Relaxed structures from a DFT study of Hf on Si's site in Si2CN4 (Aea2)

They can include metastable forms and reference structures, such as a clean host or a free molecule. Learned potentials proposed many of the starting structures, and made any amorphous part.

A periodic cell (C12HfN48Si23, charge +1, net moment 1 μB), relaxed in HSE06 with forces of up to 0.15 eV/Å left:
84
Lattice="10.9346 0 0 5.4673 -6.963 -7.2743 5.4673 6.963 -7.2743" pbc="T T T"
C 16.379 0.038 -14.362
C 10.776 -0.305 -14.179
N 19.355 -1.181 -11.931
N 13.841 -1.128 -11.896
C 19.135 -0.002 -11.916
C 13.68 0.058 -11.828
N 18.899 1.171 -11.845
N 13.517 1.242 -11.7
Si 7.726 -4.152 -9.78
Si 15.884 -2.812 -9.759
Si 13.174 -4.136 -9.703
Si 10.437 -2.8 -9.725
Si 11.467 2.846 -9.729
Si 16.968 2.796 -9.74
Si 8.713 4.13 -9.672
Si 14.238 4.17 -9.688
N 10.704 -1.149 -9.481
C 10.932 0.028 -9.503
C 16.398 -0.016 -9.471
N 16.662 1.149 -9.502
N 11.156 1.206 -9.474
N 16.137 -1.181 -9.371
N 17.142 -3.752 -9.138
N 11.682 -3.717 -8.952
N 8.947 -3.24 -8.973
N 12.967 3.261 -8.973
N 10.236 3.776 -8.954
N 14.447 -3.269 -8.905
N 7.507 3.152 -8.932
N 15.711 3.647 -8.948
Si 11.485 -4.115 -7.282
Si 8.768 -2.859 -7.292
Si 14.123 -2.714 -7.277
N 13.502 -1.152 -7.297
Si 7.723 2.739 -7.264
Si 13.133 2.863 -7.3
Si 15.939 3.955 -7.268
Si 10.398 4.178 -7.287
Hf 5.818 -4.309 -7.243
C 13.512 0.044 -7.192
N 11.071 -5.737 -7.073
N 8.272 -1.253 -7.082
C 8.259 -0.053 -7.095
N 8.249 1.148 -7.068
N 13.504 1.234 -7.062
N 5.624 5.507 -7.062
N 10.744 5.814 -7.059
N 15.984 -6.109 -6.722
N 14.395 3.773 -6.558
N 7.636 -3.87 -6.492
N 12.996 -3.777 -6.523
N 10.296 -3.118 -6.538
N 6.18 2.945 -6.519
N 11.635 3.235 -6.545
N 8.879 3.803 -6.546
N 15.605 -2.867 -6.441
Si 13.139 -4.152 -4.855
Si 10.432 -2.757 -4.862
Si 11.49 2.862 -4.875
Si 8.745 4.205 -4.884
Si 14.258 4.15 -4.892
Si 7.711 -4.102 -4.808
Si 4.883 -2.707 -4.767
Si 6.058 2.787 -4.814
N 10.836 -1.138 -4.599
C 10.949 0.057 -4.626
N 11.06 1.25 -4.595
C 5.468 0.032 -4.366
N 5.753 1.192 -4.376
N 5.183 -1.128 -4.272
N 13.05 3.157 -4.178
N 10.274 3.871 -4.16
N 11.625 -3.762 -4.116
N 6.149 -3.727 -4.136
N 3.395 -3.198 -4.057
N 8.914 -3.094 -4.093
N 7.567 3.224 -4.095
N 4.832 3.793 -4.129
C 2.675 -0.025 -2.154
C 8.288 0.014 -2.154
N 8.012 1.177 -2.193
N 2.853 -1.207 -2.111
N 8.57 -1.151 -2.058
N 2.478 1.163 -2.129

A periodic cell (C12HfN48Si23, charge +2), relaxed in HSE06 with forces of up to 0.18 eV/Å left:
84
Lattice="10.9346 0 0 5.4673 -6.963 -7.2743 5.4673 6.963 -7.2743" pbc="T T T"
C 16.327 -0.015 -14.32
C 11.845 0.224 -14.125
N 18.978 1.259 -12.111
N 13.638 -1.341 -11.955
C 19.159 0.09 -11.903
N 19.36 -1.076 -11.685
C 13.601 -0.169 -11.7
N 13.527 1.002 -11.415
N 11.607 3.042 -11.357
Si 7.62 -4.219 -9.821
Si 15.908 -2.647 -9.821
Si 16.905 2.919 -9.708
Si 8.721 4.091 -9.676
Si 14.221 4.218 -9.724
Si 13.18 -4.107 -9.638
Si 10.369 -2.847 -9.65
N 16.282 -1.049 -9.551
Si 11.48 2.776 -9.645
C 16.309 0.154 -9.525
N 16.322 1.349 -9.454
N 10.656 -1.21 -9.301
C 10.934 -0.037 -9.316
N 11.216 1.134 -9.277
N 17.007 -3.799 -9.159
N 8.849 -3.376 -8.959
N 11.637 -3.823 -8.946
N 14.421 -3.084 -8.893
N 7.507 3.075 -8.948
N 13 3.326 -8.941
N 10.241 3.747 -8.948
N 15.775 4.029 -8.937
Hf 15.795 -4.708 -7.862
Si 11.425 -4.169 -7.264
Si 8.559 -3.133 -7.286
Si 7.643 2.593 -7.29
Si 13.23 3.06 -7.257
Si 10.352 4.132 -7.282
Si 14.101 -2.559 -7.212
Si 16.016 4.304 -7.245
N 13.819 -0.932 -7.059
C 7.888 -0.33 -7.054
N 7.792 0.88 -7.089
N 11.247 -5.837 -7.039
N 7.959 -1.543 -6.983
C 13.764 0.272 -7.024
N 10.479 5.809 -7.016
N 5.823 6.134 -6.977
N 6.615 -5.461 -6.879
N 13.724 1.464 -6.949
N 11.688 3.328 -6.551
N 12.885 -3.595 -6.531
N 10.116 -3.294 -6.539
N 15.544 -3.218 -6.506
N 6.18 3.204 -6.494
N 8.896 3.536 -6.535
N 14.445 4.13 -6.541
N 7.658 -4.529 -6.449
Si 13.111 -4.051 -4.872
Si 10.338 -2.795 -4.907
Si 11.48 2.874 -4.914
Si 8.687 4.017 -4.899
Si 4.953 -2.893 -4.848
N 10.604 -1.127 -4.76
C 10.856 0.05 -4.771
Si 5.967 2.764 -4.809
Si 14.241 4.28 -4.816
Si 7.69 -4.396 -4.684
N 11.088 1.23 -4.732
N 5.402 -1.263 -4.637
C 5.469 -0.064 -4.646
N 5.54 1.14 -4.608
N 13.011 3.232 -4.192
N 10.23 3.842 -4.174
N 11.606 -3.679 -4.105
N 3.426 -3.181 -4.077
N 8.857 -3.226 -4.096
N 7.531 3.023 -4.055
N 4.803 3.815 -4.073
N 2.337 1.072 -2.395
N 8.42 -1.018 -2.297
C 2.613 -0.091 -2.284
N 2.84 -1.256 -2.107
C 8.449 0.134 -2.076
N 8.554 1.358 -1.79

A periodic cell (C12HfN48Si23, charge +2), relaxed in DD-RSH-CAM with forces of up to 0.28 eV/Å left:
84
Lattice="10.9346 0 0 5.4673 -6.963 -7.2743 5.4673 6.963 -7.2743" pbc="T T T"
C 16.302 0.009 -14.325
N 11.005 0.209 -14.193
C 19.151 -0.006 -11.961
N 18.892 1.157 -11.97
N 13.639 -1.256 -11.884
N 19.415 -1.169 -11.929
C 13.579 -0.07 -11.805
N 13.494 1.118 -11.696
Si 7.623 -4.207 -9.758
Si 15.871 -2.719 -9.794
Si 10.383 -2.88 -9.675
Si 11.414 2.764 -9.669
Si 16.95 2.82 -9.744
Si 8.71 4.109 -9.696
Si 14.173 4.149 -9.672
Si 13.174 -4.167 -9.636
N 16.199 -1.126 -9.47
C 16.369 0.049 -9.499
N 16.523 1.226 -9.465
N 10.695 -1.234 -9.428
C 10.91 -0.058 -9.435
N 11.13 1.116 -9.396
N 16.98 -3.85 -9.204
N 11.644 -3.835 -8.935
N 8.869 -3.318 -8.924
N 14.422 -3.207 -8.871
N 7.481 3.149 -8.935
N 12.929 3.242 -8.929
N 10.198 3.724 -8.925
N 15.699 3.747 -8.921
Hf 15.831 -4.819 -7.868
Si 8.73 -2.9 -7.266
Si 7.682 2.697 -7.294
Si 13.032 2.861 -7.262
Si 15.785 3.616 -7.277
Si 10.317 4.158 -7.273
Si 11.435 -4.159 -7.25
Si 14.122 -2.71 -7.201
N 7.111 -4.997 -7.132
C 8.118 -0.131 -7.068
C 13.607 0.078 -7.055
N 8 1.057 -7.098
N 11.087 -5.788 -7.014
N 8.218 -1.318 -6.997
N 13.787 -1.098 -7.048
N 13.443 1.252 -7.03
N 10.581 5.808 -7.049
C 6.485 -6.033 -6.783
N 12.934 -3.753 -6.524
N 15.553 -3.33 -6.495
N 10.261 -3.138 -6.521
N 6.162 3.05 -6.462
N 11.572 3.263 -6.513
N 8.826 3.702 -6.519
N 14.339 3.754 -6.51
N 7.695 -4.002 -6.398
Si 13.121 -4.153 -4.859
Si 4.92 -2.938 -4.867
Si 10.396 -2.756 -4.852
Si 8.652 4.107 -4.866
Si 11.422 2.875 -4.848
Si 14.212 4.147 -4.821
Si 7.695 -4.213 -4.701
N 5.303 -1.291 -4.703
Si 5.991 2.683 -4.747
N 10.699 -1.119 -4.594
C 5.477 -0.121 -4.635
C 10.87 0.063 -4.645
N 11.021 1.245 -4.638
N 5.657 1.061 -4.527
N 10.182 3.866 -4.161
N 6.145 -3.85 -4.062
N 11.622 -3.721 -4.105
N 3.421 -3.263 -4.072
N 12.955 3.229 -4.139
N 4.771 3.697 -4.075
N 8.892 -3.164 -4.05
N 7.521 3.068 -4.042
N 2.459 1.098 -2.448
C 2.685 -0.062 -2.34
N 2.891 -1.23 -2.203
N 8.443 -1.116 -2.142
C 8.427 0.048 -2.033
N 8.5 1.274 -1.848

A periodic cell (C12HfN48Si23), relaxed in DD-RSH-CAM with forces of up to 0.22 eV/Å left:
84
Lattice="10.9346 0 0 5.4673 -6.963 -7.2743 5.4673 6.963 -7.2743" pbc="T T T"
C 16.384 0.03 -14.366
C 10.767 -0.302 -14.155
N 19.395 -1.158 -11.97
C 19.156 0.011 -11.953
N 13.868 -1.131 -11.908
C 13.671 0.044 -11.871
N 18.91 1.175 -11.895
N 13.469 1.218 -11.789
Si 7.731 -4.149 -9.773
Si 13.185 -4.14 -9.681
Si 10.44 -2.799 -9.709
Si 15.899 -2.813 -9.75
Si 11.455 2.848 -9.711
Si 16.948 2.78 -9.709
Si 8.694 4.136 -9.651
Si 14.233 4.16 -9.669
N 10.731 -1.147 -9.509
C 10.935 0.027 -9.523
C 16.425 -0.027 -9.514
N 16.637 1.14 -9.533
N 11.138 1.202 -9.498
N 16.212 -1.196 -9.445
N 17.134 -3.797 -9.141
N 8.943 -3.223 -8.959
N 12.953 3.256 -8.956
N 11.684 -3.722 -8.937
N 14.45 -3.252 -8.89
N 7.494 3.159 -8.912
N 15.705 3.662 -8.933
N 10.22 3.773 -8.937
Si 11.487 -4.123 -7.272
Si 8.779 -2.847 -7.281
Si 14.123 -2.717 -7.266
N 13.557 -1.14 -7.26
Si 7.707 2.75 -7.258
Si 13.115 2.864 -7.293
Si 15.921 3.953 -7.266
Si 10.388 4.177 -7.28
Hf 5.828 -4.293 -7.245
C 13.505 0.047 -7.179
N 11.118 -5.758 -7.077
N 8.376 -1.222 -7.071
C 8.28 -0.036 -7.088
N 8.191 1.152 -7.062
N 13.431 1.227 -7.071
N 10.712 5.82 -7.068
N 5.539 5.503 -6.999
N 5.113 -6.097 -6.732
N 7.626 -3.806 -6.47
N 12.977 -3.749 -6.5
N 10.286 -3.161 -6.514
N 6.18 2.981 -6.498
N 11.629 3.254 -6.523
N 14.391 3.734 -6.536
N 8.882 3.785 -6.524
N 15.576 -2.9 -6.406
Si 11.488 2.855 -4.861
Si 8.736 4.193 -4.865
Si 14.252 4.16 -4.886
Si 7.706 -4.098 -4.802
Si 13.135 -4.142 -4.838
Si 10.429 -2.779 -4.843
Si 6.048 2.793 -4.802
Si 4.876 -2.713 -4.746
C 10.96 0.038 -4.653
N 10.783 -1.141 -4.627
N 11.137 1.217 -4.636
C 5.464 0.035 -4.407
N 5.751 1.186 -4.422
N 5.177 -1.117 -4.324
N 13.03 3.206 -4.158
N 6.155 -3.711 -4.111
N 11.634 -3.749 -4.084
N 8.925 -3.14 -4.067
N 7.546 3.234 -4.071
N 4.812 3.775 -4.107
N 10.249 3.819 -4.14
N 3.397 -3.206 -4.031
C 2.714 -0.016 -2.203
C 8.277 0.012 -2.184
N 2.571 1.171 -2.216
N 8.036 1.178 -2.209
N 2.844 -1.198 -2.137
N 8.526 -1.153 -2.115

A periodic cell (C12HfN48Si23, charge -3, net moment 1 μB), relaxed in DD-RSH-CAM with forces of up to 0.13 eV/Å left:
84
Lattice="10.9346 0 0 5.4673 -6.963 -7.2743 5.4673 6.963 -7.2743" pbc="T T T"
N 19.377 -1.219 -11.976
C 13.675 0.023 -11.865
C 19.176 -0.036 -11.93
N 13.819 -1.16 -11.85
N 18.982 1.138 -11.83
N 13.489 1.204 -11.822
Si 13.184 -4.153 -9.674
Si 10.486 -2.81 -9.713
Si 15.899 -2.777 -9.697
Si 17.038 2.833 -9.688
Si 11.47 2.861 -9.681
Si 7.79 -4.228 -9.645
N 10.838 -1.155 -9.589
C 11.004 0.023 -9.554
Si 14.267 4.133 -9.613
Si 8.763 4.384 -9.626
C 16.448 0.025 -9.48
N 11.175 1.199 -9.49
N 16.78 1.167 -9.482
N 16.108 -1.115 -9.434
N 17.179 -3.671 -9.107
N 8.989 -3.126 -8.953
N 11.713 -3.715 -8.943
N 14.427 -3.247 -8.923
N 12.999 3.194 -8.921
N 7.553 3.273 -8.917
N 15.745 3.643 -8.891
N 10.259 3.762 -8.936
N 10.465 -5.604 -7.35
Hf 6.23 -4.7 -7.42
Si 11.351 -4.261 -7.298
Si 7.778 2.802 -7.288
Si 10.383 4.386 -7.319
N 10.519 6.007 -7.269
Si 14.206 -2.924 -7.231
Si 8.854 -2.811 -7.249
N 8.29 1.194 -7.182
Si 13.085 2.786 -7.25
Si 15.939 3.867 -7.211
N 8.408 -1.179 -7.054
N 13.791 -1.245 -7.07
C 13.555 -0.076 -7.085
C 8.346 0.005 -7.137
N 13.305 1.1 -7.073
N 15.835 -6.228 -7.008
C 16.108 6.546 -6.927
N 5.495 5.4 -6.783
N 12.953 -3.902 -6.526
N 15.683 -3.29 -6.483
N 10.375 -3.032 -6.493
N 6.23 2.903 -6.502
N 11.648 3.362 -6.495
N 14.413 3.583 -6.493
N 8.918 3.786 -6.493
N 7.711 -3.739 -6.403
Si 4.934 -2.86 -4.868
Si 14.266 4.079 -4.851
Si 8.763 4.175 -4.855
Si 13.183 -4.155 -4.835
Si 7.764 -4.08 -4.771
Si 10.483 -2.75 -4.821
Si 6.081 2.724 -4.802
Si 11.511 2.901 -4.84
N 5.336 -1.209 -4.682
N 11.085 1.258 -4.661
C 5.524 -0.047 -4.567
C 10.957 0.074 -4.604
N 10.8 -1.107 -4.516
N 5.728 1.124 -4.419
N 6.216 -3.737 -4.073
N 11.677 -3.746 -4.075
N 3.432 -3.143 -4.053
N 13.074 3.104 -4.093
N 7.578 3.177 -4.078
N 4.849 3.728 -4.107
N 10.276 3.854 -4.098
N 8.987 -3.149 -4.01
N 8.031 1.145 -2.209
C 8.273 -0.017 -2.139
N 8.535 -1.182 -2.047
N 2.988 -1.018 -1.975
N 2.383 1.272 -1.514
C 3.284 0.127 -1.338
C 4.491 0.18 -0.432

A periodic cell (C12HfN48Si23, charge +1, net moment 1 μB), relaxed in DD-RSH-CAM with forces of up to 0.18 eV/Å left:
84
Lattice="10.9346 0 0 5.4673 -6.963 -7.2743 5.4673 6.963 -7.2743" pbc="T T T"
C 16.381 0.03 -14.363
C 10.758 -0.307 -14.181
N 19.368 -1.166 -11.959
N 13.884 -1.125 -11.882
C 19.132 0.002 -11.934
C 13.687 0.052 -11.851
N 18.868 1.164 -11.85
N 13.504 1.227 -11.759
Si 7.733 -4.15 -9.768
Si 15.861 -2.884 -9.762
Si 13.163 -4.147 -9.694
Si 10.44 -2.796 -9.714
Si 11.461 2.84 -9.717
Si 16.978 2.883 -9.722
Si 8.723 4.149 -9.665
Si 14.22 4.173 -9.675
N 10.712 -1.145 -9.504
C 10.933 0.026 -9.519
C 16.412 -0.011 -9.483
N 16.681 1.15 -9.494
N 11.152 1.198 -9.493
N 16.151 -1.174 -9.399
N 17.152 -3.717 -9.12
N 8.949 -3.234 -8.959
N 12.957 3.258 -8.959
N 11.682 -3.72 -8.938
N 14.431 -3.243 -8.902
N 7.506 3.174 -8.916
N 15.689 3.627 -8.929
N 10.23 3.772 -8.939
Si 11.487 -4.129 -7.275
Si 8.785 -2.851 -7.282
Si 14.125 -2.724 -7.257
N 13.58 -1.14 -7.277
Si 13.117 2.865 -7.295
Si 15.922 3.949 -7.254
Si 10.393 4.179 -7.28
Hf 5.849 -4.32 -7.23
C 13.518 0.046 -7.184
Si 7.713 2.751 -7.249
N 11.106 -5.757 -7.072
N 8.346 -1.229 -7.093
C 8.274 -0.041 -7.109
N 8.194 1.149 -7.099
N 13.453 1.228 -7.079
N 10.717 5.818 -7.061
N 5.554 5.503 -7.042
N 5.082 -6.108 -6.748
N 7.639 -3.819 -6.468
N 12.984 -3.762 -6.505
N 10.297 -3.15 -6.52
N 6.179 2.969 -6.502
N 11.63 3.25 -6.526
N 14.391 3.737 -6.537
N 8.882 3.789 -6.526
N 15.593 -2.915 -6.421
Si 10.429 -2.762 -4.857
Si 11.493 2.849 -4.87
Si 8.732 4.2 -4.87
Si 14.249 4.152 -4.883
Si 7.72 -4.098 -4.8
Si 13.147 -4.15 -4.844
Si 4.892 -2.72 -4.758
Si 6.045 2.787 -4.803
C 10.953 0.046 -4.65
N 10.799 -1.135 -4.628
N 11.107 1.228 -4.624
C 5.466 0.028 -4.416
N 5.747 1.182 -4.421
N 5.185 -1.126 -4.345
N 13.03 3.191 -4.154
N 6.165 -3.722 -4.119
N 11.64 -3.736 -4.092
N 8.932 -3.126 -4.068
N 7.546 3.236 -4.079
N 4.812 3.776 -4.112
N 10.254 3.825 -4.145
N 3.411 -3.214 -4.04
N 2.865 -1.188 -2.151
C 2.676 -0.015 -2.179
C 8.293 0.017 -2.172
N 2.464 1.164 -2.152
N 8.035 1.179 -2.203
N 8.565 -1.143 -2.098

A periodic cell (C12HfN48Si23, charge -1, net moment 1 μB), relaxed in HSE06:
84
Lattice="10.9346 0 0 5.4673 -6.963 -7.2743 5.4673 6.963 -7.2743" pbc="T T T"
C 16.397 0.041 -14.324
N 19.319 -1.165 -11.9
C 19.135 0.02 -11.887
N 13.858 -1.136 -11.825
C 13.696 0.054 -11.81
N 18.94 1.2 -11.812
N 13.536 1.237 -11.73
Si 7.719 -4.132 -9.738
Si 13.157 -4.128 -9.695
Si 10.428 -2.783 -9.7
Si 15.906 -2.841 -9.703
Si 16.94 2.801 -9.686
Si 11.469 2.857 -9.698
Si 14.223 4.165 -9.677
Si 8.714 4.15 -9.645
N 10.788 -1.148 -9.468
C 10.943 0.04 -9.479
N 16.234 -1.203 -9.405
C 16.42 -0.021 -9.445
N 11.095 1.228 -9.439
N 16.607 1.165 -9.432
N 17.12 -3.854 -9.121
N 8.924 -3.165 -8.956
N 11.655 -3.732 -8.937
N 14.404 -3.226 -8.911
N 7.508 3.169 -8.914
N 12.976 3.221 -8.941
N 15.723 3.749 -8.93
N 10.246 3.806 -8.925
N 15.342 -6.137 -7.26
Si 11.476 -4.103 -7.262
Si 8.745 -2.825 -7.264
Si 13.135 2.857 -7.27
Si 15.92 4.089 -7.254
Si 10.402 4.184 -7.257
Hf 5.765 -4.56 -7.234
Si 14.166 -2.765 -7.249
N 13.648 -1.16 -7.151
Si 7.694 2.804 -7.244
N 8.41 -1.171 -7.062
C 13.571 0.033 -7.109
C 15.913 6.746 -7.068
N 11.086 -5.735 -7.035
C 8.28 0.015 -7.049
N 8.168 1.21 -6.987
N 13.476 1.225 -7.026
N 10.77 5.816 -7.017
N 5.496 5.648 -6.897
N 7.608 -3.787 -6.495
N 12.975 -3.766 -6.494
N 10.288 -3.116 -6.519
N 6.162 3.065 -6.511
N 11.628 3.226 -6.516
N 8.878 3.837 -6.52
N 14.381 3.785 -6.536
N 15.612 -3.022 -6.415
Si 7.687 -4.11 -4.853
Si 14.241 4.169 -4.873
Si 13.135 -4.127 -4.821
Si 10.411 -2.785 -4.834
Si 4.896 -2.746 -4.777
Si 6.029 2.831 -4.821
Si 11.492 2.856 -4.838
Si 8.743 4.206 -4.844
N 10.799 -1.155 -4.565
C 10.958 0.033 -4.605
N 11.118 1.221 -4.595
C 5.454 0.045 -4.468
N 5.658 1.224 -4.464
N 5.244 -1.132 -4.403
N 13.049 3.171 -4.15
N 11.617 -3.769 -4.079
N 6.151 -3.735 -4.097
N 8.902 -3.133 -4.075
N 7.535 3.234 -4.087
N 4.812 3.82 -4.104
N 10.26 3.832 -4.121
N 3.398 -3.171 -4.03
N 7.962 1.178 -2.282
C 8.2 0.009 -2.21
N 2.877 -1.185 -2.108
N 8.424 -1.166 -2.108
C 2.744 0.005 -2.142
N 2.604 1.197 -2.12

A periodic cell (C12HfN48Si23, charge -2), relaxed in HSE06 with forces of up to 0.18 eV/Å left:
84
Lattice="10.9346 0 0 5.4673 -6.963 -7.2743 5.4673 6.963 -7.2743" pbc="T T T"
N 19.33 -1.236 -11.937
C 19.151 -0.046 -11.897
N 13.855 -1.156 -11.811
C 13.702 0.033 -11.831
N 18.979 1.14 -11.796
N 13.523 1.22 -11.787
Si 7.808 -4.299 -9.663
Si 13.201 -4.137 -9.685
Si 10.467 -2.817 -9.713
Si 15.929 -2.8 -9.717
Si 11.484 2.833 -9.704
Si 17.014 2.825 -9.691
Si 14.266 4.149 -9.639
Si 8.763 4.289 -9.63
N 10.841 -1.178 -9.538
C 11.01 0.005 -9.535
N 11.187 1.187 -9.493
N 16.228 -1.168 -9.386
C 16.475 0.003 -9.438
N 16.718 1.175 -9.431
N 17.168 -3.784 -9.13
N 11.718 -3.716 -8.953
N 8.952 -3.129 -8.978
N 13.005 3.198 -8.953
N 10.268 3.731 -8.951
N 14.449 -3.231 -8.909
N 7.544 3.249 -8.917
N 15.755 3.694 -8.908
N 10.527 -5.657 -7.448
Hf 5.964 -4.439 -7.288
Si 11.371 -4.271 -7.321
Si 8.834 -2.839 -7.279
Si 7.769 2.782 -7.28
Si 13.1 2.836 -7.272
Si 10.389 4.334 -7.325
Si 14.116 -2.845 -7.248
Si 15.953 3.909 -7.222
N 10.55 5.97 -7.244
N 13.613 -1.225 -7.095
C 8.336 -0.021 -7.097
C 13.483 -0.031 -7.089
N 8.283 1.175 -7.146
N 13.332 1.16 -7.053
N 8.397 -1.214 -7.004
N 15.884 -6.169 -6.941
C 5.235 6.596 -6.896
N 5.562 5.441 -6.798
N 12.954 -3.917 -6.528
N 10.352 -3.096 -6.508
N 15.615 -3.083 -6.451
N 6.215 2.894 -6.511
N 11.651 3.359 -6.51
N 14.414 3.656 -6.512
N 8.91 3.799 -6.507
N 7.675 -3.786 -6.447
Si 11.519 2.882 -4.853
Si 8.78 4.184 -4.857
Si 13.162 -4.178 -4.832
Si 7.751 -4.09 -4.79
Si 4.903 -2.793 -4.795
Si 10.471 -2.767 -4.838
Si 6.084 2.756 -4.804
Si 14.255 4.078 -4.848
N 11.058 1.251 -4.674
C 10.958 0.057 -4.623
N 5.316 -1.183 -4.505
N 10.83 -1.135 -4.54
C 5.517 -0.008 -4.46
N 5.735 1.167 -4.36
N 6.181 -3.766 -4.116
N 11.651 -3.78 -4.088
N 13.083 3.065 -4.11
N 7.591 3.187 -4.09
N 4.852 3.754 -4.117
N 10.301 3.865 -4.117
N 3.402 -3.156 -4.047
N 8.959 -3.122 -4.045
N 8.073 1.177 -2.187
C 8.282 0.001 -2.134
N 8.509 -1.176 -2.046
N 3.033 -1.075 -2.038
N 2.614 1.177 -1.751
C 3.319 0.068 -1.502
C 4.593 0.121 -0.454

A periodic cell (C12HfN48Si23, charge -4), relaxed in HSE06:
84
Lattice="10.9346 0 0 5.4673 -6.963 -7.2743 5.4673 6.963 -7.2743" pbc="T T T"
C 16.447 0.003 -14.291
C 21.41 -0.288 -14.141
C 13.564 0.024 -11.953
N 13.21 1.169 -11.959
N 19.241 -1.242 -11.862
N 13.886 -1.125 -11.899
C 19.105 -0.04 -11.854
N 18.955 1.158 -11.792
Si 13.334 -4.248 -9.77
Si 15.945 -2.789 -9.758
Si 7.751 -4.57 -9.693
Si 10.476 -2.902 -9.705
Si 11.429 2.906 -9.685
Si 16.98 2.897 -9.706
Si 14.245 4.263 -9.724
Si 8.704 4.513 -9.69
N 10.762 -1.191 -9.496
C 10.922 0.009 -9.496
C 16.511 0.043 -9.475
N 11.075 1.21 -9.465
N 16.761 1.219 -9.463
N 16.268 -1.131 -9.438
N 17.165 -3.79 -9.197
N 11.764 -3.826 -8.974
N 8.995 -3.416 -8.964
N 14.44 -3.16 -8.963
N 12.945 3.304 -8.937
N 7.518 3.388 -8.949
N 15.692 3.699 -8.906
N 10.219 3.904 -8.943
N 7.492 -5.938 -8.336
Hf 6.104 -4.695 -7.423
Si 11.536 -4.13 -7.281
Si 8.816 -2.873 -7.324
Si 14.261 -2.841 -7.278
N 8.453 -1.185 -7.289
C 8.32 0.006 -7.268
Si 7.712 2.841 -7.332
Si 13.092 2.813 -7.287
N 8.189 1.204 -7.242
N 13.487 1.166 -7.19
Si 15.874 3.995 -7.237
Si 10.423 4.153 -7.249
N 13.775 -1.211 -7.077
C 13.627 -0.025 -7.139
N 11.114 -5.767 -7.021
N 15.582 -6.111 -6.86
N 10.845 5.775 -6.937
N 5.433 5.537 -6.808
N 13.042 -3.819 -6.51
N 15.717 -3.165 -6.503
N 10.344 -3.116 -6.537
N 6.175 2.996 -6.541
N 11.578 3.094 -6.508
N 14.343 3.7 -6.501
N 8.885 3.819 -6.535
N 7.632 -3.699 -6.449
Si 4.92 -2.787 -4.878
Si 8.772 4.197 -4.867
Si 7.674 -4.09 -4.82
Si 13.181 -4.12 -4.811
Si 10.411 -2.706 -4.817
Si 11.399 2.646 -4.774
Si 6.059 2.808 -4.835
Si 14.16 4.037 -4.816
N 5.332 -1.152 -4.644
C 5.539 0.018 -4.56
N 10.599 -1.114 -4.486
N 5.76 1.193 -4.444
N 10.797 1.181 -4.372
N 10.304 3.92 -4.174
N 6.149 -3.713 -4.081
N 11.657 -3.724 -4.105
N 8.958 -3.329 -4.052
N 3.421 -3.094 -4.059
N 13.026 2.95 -4.145
N 7.532 3.289 -4.119
N 4.798 3.755 -4.118
C 10.245 0.051 -4.014
C 9.026 0.07 -2.901
N 8.534 1.234 -2.59
N 8.602 -1.061 -2.384
N 2.981 -0.809 -2.277
C 2.634 0.451 -2.106

A periodic cell (C12HfN48Si23, charge -1, net moment 1 μB), relaxed in DD-RSH-CAM with forces of up to 0.47 eV/Å left:
84
Lattice="10.9346 0 0 5.4673 -6.963 -7.2743 5.4673 6.963 -7.2743" pbc="T T T"
C 16.396 0.039 -14.338
N 19.357 -1.153 -11.939
N 13.877 -1.123 -11.85
C 19.145 0.02 -11.92
N 18.923 1.189 -11.85
C 13.692 0.057 -11.846
N 13.509 1.23 -11.792
Si 7.72 -4.118 -9.725
Si 13.163 -4.133 -9.678
Si 10.437 -2.788 -9.691
Si 15.9 -2.828 -9.695
Si 16.938 2.804 -9.673
Si 11.46 2.855 -9.681
Si 14.217 4.159 -9.661
Si 8.71 4.16 -9.627
N 10.779 -1.145 -9.49
C 10.949 0.034 -9.499
C 16.42 -0.011 -9.472
N 11.116 1.213 -9.467
N 16.641 1.161 -9.454
N 16.198 -1.178 -9.446
N 17.137 -3.797 -9.11
N 11.667 -3.723 -8.919
N 8.943 -3.18 -8.94
N 14.407 -3.232 -8.892
N 7.49 3.207 -8.889
N 12.957 3.243 -8.92
N 15.701 3.711 -8.907
N 10.228 3.784 -8.898
N 15.419 -6.154 -7.307
Si 11.475 -4.106 -7.251
Si 8.763 -2.815 -7.256
Si 13.116 2.852 -7.258
Hf 5.772 -4.514 -7.223
Si 14.158 -2.762 -7.236
N 13.677 -1.149 -7.152
Si 7.693 2.806 -7.232
Si 15.906 4.044 -7.237
Si 10.397 4.185 -7.24
N 11.111 -5.747 -7.053
N 8.479 -1.149 -7.097
C 8.304 0.022 -7.082
C 13.556 0.032 -7.122
N 13.42 1.212 -7.06
C 15.896 6.695 -7.116
N 8.147 1.204 -7.028
N 10.744 5.825 -7.036
N 5.457 5.606 -6.917
N 7.604 -3.72 -6.468
N 12.963 -3.749 -6.479
N 10.285 -3.141 -6.494
N 6.171 3.064 -6.484
N 11.627 3.245 -6.492
N 14.38 3.736 -6.511
N 8.882 3.821 -6.497
N 15.581 -3.027 -6.382
Si 14.242 4.165 -4.862
Si 7.683 -4.095 -4.843
Si 13.141 -4.127 -4.815
Si 10.415 -2.791 -4.817
Si 4.888 -2.747 -4.755
Si 6.031 2.82 -4.798
Si 11.487 2.853 -4.823
Si 8.739 4.208 -4.828
N 10.767 -1.147 -4.59
C 10.956 0.03 -4.619
N 11.147 1.207 -4.607
C 5.453 0.039 -4.473
N 5.686 1.206 -4.468
N 5.214 -1.124 -4.421
N 11.637 -3.751 -4.057
N 6.157 -3.711 -4.068
N 7.528 3.247 -4.064
N 13.035 3.197 -4.131
N 4.803 3.795 -4.086
N 10.246 3.809 -4.101
N 3.401 -3.189 -4
N 8.916 -3.158 -4.049
N 7.971 1.171 -2.279
C 2.739 0.016 -2.155
C 8.216 0.009 -2.216
N 2.912 -1.162 -2.13
N 8.445 -1.159 -2.133
N 2.558 1.195 -2.132
